B3 aluminum monophosphide was studied in HSE06@PBE, where its calculated bandgap energy equals 2.30 eV. In the lab, it shows a band gap of 2.42 eV (zincblende, 300 K, indirect).
Cu₅YBa₂S₆ (C2/m) was studied in HSE, where its calculated bandgap energy equals 1.91 eV.
TiZrBa₂O₆ (P4/mmm) (+2% uniaxial strain parallel to [110]) was studied in PW91, where its calculated bandgap energy equals 1.73 eV. As measured, unstrained TiZrBa2O6 (alloy, Pm-3m) has a band gap of 3.3 eV (diffuse reflectance).
Within GGA-PBE, FeCoSi4 (R-3m) (-1.2% uniaxial strain along [1-100]) is found to have a calculated bandgap energy of 0.00 eV.
Within GLLB-SC, zinc-blende GaN (F-43m) (+2.4% biaxial strain in the (110) plane, other dimensions held) is found to have a calculated bandgap energy of 2.44 eV. Measurements on unstrained GaN (zinc blende, F-43m) find a band gap of 3.28 eV (direct).
Within PBE+D3, InGa2Al3N6 (P3m1) (-2.4% biaxial strain in the (10-10) plane) is found to have a calculated bandgap energy of 1.38 eV.
Within GW (G0W0 from LDA), CuAu-ordered Ga₂AsP (under biaxial strain of -4.5% in the (001) plane) is found to have a calculated bandgap energy of 1.23 eV. Measurements on unstrained Ga2AsP (alloy, F-43m) find a band gap of 2.0 eV (300 K).
Within GGA-PBEsol, Ag₃GdSi₂ (P6/mmm) is found to have a calculated bandgap energy of 0.00 eV.
Cu₃AuOS (R3m) (using the AgCu₃OS cell parameters) was studied in HSE, where its calculated bandgap energy equals 1.13 eV.
Within WC, perovskite potassium trifluoromagnesate (Pm-3m) (under biaxial strain of +2% in the (001) plane) is found to have a calculated bandgap energy of 6.97 eV.
germanium(IV) oxide (GeO₂) (I-4m2) was studied in HSE06@PBE, where its calculated bandgap energy equals 5.21 eV. As measured, GeO2 (rutile, P42/mnm) has a band gap of 4.68 eV (10 K, optical absorption).
ZrHfSr₂O₆ (Pmm2) (under 6 GPa pressure) was studied in PBE0@PBE, where its calculated bandgap energy equals 6.18 eV.